DFT results

NbTa₂Mo₃ (Amm2) by r²SCAN => mean atomic volume 16.7 Å3/atom
Sr₃CaN₂F₂ (R3̄m) by GGA-PBEsol => mean atomic volume 17.7 Å3/atom
TaRuPt₄ (F4̄3m) by GGA-PBEsol => mean atomic volume 15.8 Å3/atom
La₂TeSeCl₂ (Pmm2) by LDA => mean atomic volume 32.9 Å3/atom
MgGa₂Se₂STe (P1) by GGA-PBEsol => mean atomic volume 25.8 Å3/atom
Y₆BiO₁₂ (R3̄), -1.6% uniaxial strain parallel to [0001] by r2SCAN+SOC => mean atomic volume 13.8 Å3/atom
InSCl (P2₁/m) by HSE06+D3 => mean atomic volume 28.2 Å3/atom
ZrRuAl₂ (F4̄3m) by vdW-DF3-opt1 => mean atomic volume 15.8 Å3/atom
GeSe₂ (Pbcn) by HSE => mean atomic volume 24.4 Å3/atom
K3VO4 (Imm2) by r²SCAN => mean atomic volume 19.2 Å3/atom; vs experiment: K3VO4 (I-42m): volume 17.82 Å³/atom (diffraction)
AlB₂ (P6/mmm) by SOGGA => mean atomic volume 8.4 Å3/atom
Hf₂Zr₂CN₃ (Pmmm) by PET-OMAD-S (machine-learned potential) => mean atomic volume 11.8 Å3/atom